Computed values

According to r²SCAN, InHCl (I4/mmm, No. 139) has a lattice constant a of 4.321 Å, a density of 3.093 g/cm³ and a mean distance to the nearest neighbour of 2.112 Å.

At the PET-OMat-S (machine-learned potential) level, Cu2InCoSe4 (I-42m, No. 121) shows a shear modulus (Hill average) of 21.31 GPa, a Young's modulus (Hill average) of 57.81 GPa, an elastic constant C11 of 86.87 GPa, an elastic constant C12 of 62.58 GPa, an elastic constant C13 of 56.58 GPa and an elastic constant C33 of 80.43 GPa.

At the BEEF-vdW level, CaLi2As2 (P-3m1, No. 164) shows a volume of 21.8 Å³/atom.

At the PET-OMat-S (machine-learned potential) level, Mg2ZnO3 (P3m1, No. 156) shows a volume of 12.3 Å³/atom.

According to HSE06, Cd5OTe4 (I-4m2, No. 119) has a theoretical smallest direct gap of 1.206 eV.

At the PBEsol level, PdAuAgIn2 (P3m1) (on the lattice of NiAuAgIn2) shows a theoretical band gap of 0.00 eV.

According to HSE06, ZrHfMo (I4mm, No. 107) (at the lattice parameters of ZrNbMo) has a density of states within about 0.2 eV of the Fermi level of 1.169 states/eV per atom and a mean Fermi velocity of 3.764 10⁵ m/s.

According to r²SCAN, AgCuIn2 (I4/mmm, No. 139) has a resistivity times mean free path, ρλ (in the basal plane) of 8.455 10⁻¹⁶ Ω m² and a resistivity times mean free path, ρλ (along c) of 8.705 10⁻¹⁶ Ω m².

At the r²SCAN level, MgLa2GaN (P4/mmm, No. 123) shows a density of states within about 0.2 eV of the Fermi level of 0.298 states/eV per atom.

At the r²SCAN level, Sc2O3 (R-3c, No. 167) shows a volume of 11.7 Å³/atom. When Sc2O3 (Ia-3) is measured, the volume is 11.96 Å³/atom (diffraction).

At the PBEsol level, Cr3WCu4Al4 (I4mm, No. 107) shows a formation energy of -0.13 eV/atom.

According to PBEsol, Ag2CuSbO4 (P1) (on the lattice of Ag2CuAsO4) has a mean distance to the nearest neighbour of 1.988 Å and a mean distance from the Sb site to its 4 nearest neighbours of 1.913 Å.

According to HSE06, Ba2LaRuO6 (R-3) (-0.75% biaxial strain in the (0001) plane) (remark: not the ground state) has a strain normal to the (0001) plane of 0.935 %.

According to PBEsol, Zn2CdHgS3Se (Amm2, No. 38) has a volume of 22.7 Å³/atom.

According to HSE06, Mg5ZnO6 (P-4m2, No. 115) (at 1.5 GPa) has a theoretical band gap of 3.95 eV.

According to HSE06, zinc-blende BeO (+2% equibiaxial strain in (110)) has a theoretical smallest direct gap of 9.000 eV. As measured, unstrained BeO (wurtzite, P63mc) has a band gap of 10.6 eV.

At the HSE06 level, In4Al2N5P (P3m1, No. 156) shows a theoretical band gap of 0.00 eV.

According to r²SCAN, MgCdS2 (R3m, No. 160) has a volume of 24.0 Å³/atom.

According to HSE06+D3, H3S2 (P1, No. 1) has a theoretical smallest direct gap of 5.197 eV.

At the SevenNet-0+D3(BJ) (machine-learned potential) level, BaSnSeO6 (P312, No. 149) shows a shear modulus (Hill average) of 37.51 GPa, a Young's modulus (Hill average) of 98.88 GPa, an elastic constant C11 of 183.2 GPa, an elastic constant C12 of 94.69 GPa, an elastic constant C13 of 51.46 GPa and an elastic constant C33 of 105.5 GPa.

At the PBEsol+DMFT level, Pd2Fe7 (P-31m, No. 162) shows a largest lasting moment of a d shell in the paramagnet of 2.451 μB and a largest instantaneous moment of a d shell of 2.714 μB.

According to PBEsol, tetragonal LaVO4 (I41/amd, No. 141) (at 3 GPa) has a volume of 14.6 Å³/atom. When LaVO4 (P21/c) at ambient pressure is measured, the volume is 13.90 Å³/atom (293 K, diffraction).

According to HSE06, AgAlS2 (P3m1, No. 156) (+0.5% equibiaxial strain in (10-10)) (remark: without LO-TO splitting) has a highest zone-center phonon of 446 cm-1.

At the r²SCAN level, Ac2Lu2Te5S (Cm, No. 8) (-2.4% equibiaxial strain in (010)) shows a longest distance from Te to its first shell of neighbours of 3.531 Å and a strain normal to the (010) plane of 1.610 %.